DFT-r2SCAN gives rhombohedral GaAlSe₃ (R3̄, rhombohedral) a V/N of 21.1 Å³/atom. DFT-PBE gives tetragonal ordered RbGeCl₁.₅Br₁.₅ (P4̄m2, tetragonal) a theoretical lowest direct band-gap energy E_dir of 0.423 eV. AM05 predicts that cubic Li₃SbS₄ (I4̄3m, cubic) has a theoretical lowest direct band-gap energy E_dir of 1.484 eV. DFT (LDA) predicts that an atomically thin sheet of CdI₂ (strained +1% along both in-plane axes) has an ionisation energy of 6.43 eV. DFT-PBEsol gives PdAuAl4 (R-3m) (at 2.5 GPa) a theoretical bandgap energy of 0.00 eV. DFT-HSE06 gives PbBr2 (Cmce) (-1% biaxial strain in the (001) plane) a theoretical bandgap energy of 3.25 eV. Experiment gives unstrained PbBr2 (Pnma) a band gap of 4.1 eV (8 K, two-photon excitation spectroscopy). DFT-PBEsol predicts that orthorhombic Sn₂Si₅Ge₇ (Imm2, orthorhombic) (Imm2 atomic arrangement with 29% mixed pairs) has a lowest zone-center optical phonon frequency (negative if imaginary) of 42.95 1/cm. DFT (LDA) predicts that orthorhombic SiO₂ (Fddd, orthorhombic) has a hole effective mass mh* harmonically averaged over directions of 2.205 m0. DFT-PBEsol predicts that tetragonal BaTiO3 (P4mm) (-1% biaxial strain in the (001) plane) has a V/N of 12.7 Å³/atom. As measured, unstrained BaTiO3 (P4mm) has a volume of 12.81 Å³/atom (298 K, diffraction). DFT-PBEsol predicts that an atomically thin sheet of WTe₂ (strained -0.8% along both in-plane axes) has a lowest zone-center optical phonon frequency (negative if imaginary) of 121.8 1/cm. MACE-MPA-0 (machine-learned potential) gives Rb2TeI6 (Fm-3m) an E_form of -0.94 eV atom⁻¹. DFT-PBEsol gives half-Heusler TiCoSb (under 6 GPa pressure) (remark: doubtful) a hole effective mass mh* harmonically averaged over directions of 0.760 m0. Experiment gives TiCoSb (half-Heusler C1b, F-43m) at ambient pressure a hole mass of 1.9 m_e (single crystal, heavy holes, ARPES). DFT (LDA) predicts that ZrTiGe2 (Amm2) has a distance from Zr to its farthest first-shell neighbor of 3.206 Å. SevenNet-l3i5+D3(BJ) (machine-learned potential) predicts that monoclinic ordered W₀.₅Mo₀.₅SSe (Pm, monoclinic) (+4.5% strain along [100], no Poisson relaxation) has a strain energy per atom of 18.47 meV per atom and an applied uniaxial stress (σ > 0 for tension) of 6.984 GPa. SCAN predicts that HfTa3N4 (P-6m2) has an electronic DOS in a window of about ±0.2 eV centered on the Fermi energy of 0.193 states/eV per atom. DFT-PBEsol gives orthorhombic TiNbO₄ (Cmmm, orthorhombic) a V/N of 11.0 Å³/atom. DFT-PBEsol predicts that Hf2VN3 (P2/m) has a shortest Hf–neighbor distance in the first coordination shell of 2.112 Å and a distance from Hf to its farthest first-shell neighbor of 2.267 Å. DFT-r2SCAN gives tetragonal Sr₂AlTaO₆ (P4/mmm, tetragonal) (under 6 GPa pressure) a theoretical bandgap energy of 1.37 eV. DFT-PBEsol predicts that monoclinic GaAl₆SbAs₆ (Cm, monoclinic) has an E_form of -0.36 eV atom⁻¹. HSE06@PBE predicts that monoclinic ordered Hg₀.₂₅Zn₀.₇₅S₀.₅Se₀.₅ (Cm, monoclinic) (+1.5% strain along [100], no Poisson relaxation) has a theoretical lowest direct band-gap energy E_dir of 1.312 eV. DFT-PBE predicts that lacunar spinel Mo₄AlS₈ (F4̄3m, cubic) (+1.5% biaxial (001) strain at constant perpendicular cell length) (remark: doubtful: the average over energy may be far from the value at the Fermi level itself, and can even change the other way) has an electronic DOS in a window of about ±0.4 eV centered on the Fermi energy of 0.376 states/eV per atom. DFT-PBE predicts that tetragonal ordered Sc₀.₅In₀.₅N (P4/mmm, tetragonal) (+1.5% uniaxial strain parallel to [001]) has a lowest zone-center optical phonon frequency (negative if imaginary) of 145.5 1/cm. DFT-PBEsol predicts that orthorhombic ordered Sn₀.₁₂₅Si₀.₃₇₅Ge₀.₅ (Amm2, orthorhombic) (-1% isotropic strain within the (010) plane) has a V/N of 23.3 Å³/atom. PW91 gives tetragonal Sr₂Cu₃O₄Cl₂ (I4/mmm, tetragonal) (remark: doubtful) a V/N of 17.7 Å³/atom. Experiment gives it a volume of 17.07 Å³/atom (diffraction). PBE+D3(BJ) gives trigonal ordered AlSe₀.₂₅S₀.₇₅ (P3m1, trigonal) a hole effective mass mh* harmonically averaged over directions of 0.566 m0. r²SCAN+D3(BJ) predicts that rhombohedral ordered Cd₀.₅Zn₀.₅S₀.₇₅Se₀.₂₅ (R3m, rhombohedral) (+1.5% uniaxial strain parallel to [0001]) has an average electron effective mass of 0.15 m0. GFN1-xTB (tight binding) gives orthorhombic InAl₅P₂As₄ (Pmm2, orthorhombic) (-2.4% isotropic strain within the (010) plane) a strain energy per atom of 8.929 meV per atom and an average in-plane normal stress (+ tensile, − compressive) of -2.663 GPa. DFT-PBE gives zinc-blende InP (F4̄3m, cubic) (+1% isotropic strain within the (001) plane) a strain energy per atom of 1.368 meV per atom and an average in-plane normal stress (+ tensile, − compressive) of 0.827 GPa. GLLB-SC gives Y2TaNbO8 (P2) an average electron effective mass of 5.00 m0. MACE-MPA-0 (machine-learned potential) predicts that C11b MoSi₂ has a V/N of 13.6 Å³/atom. Measurements on it find a volume of 13.42 Å³/atom (diffraction). DFT (LDA) gives IrCo2NiAl4 (Pmm2) an electronic DOS in a window of about ±0.2 eV centered on the Fermi energy of 0.570 states/eV per atom and a largest local magnetic moment (spin contribution) of 0.004 μB. PET-OMat-S (machine-learned potential) predicts that hexagonal ordered Ge₁.₅Si₁.₅N₄ (P6̄, hexagonal) has a V/N of 11.6 Å³/atom.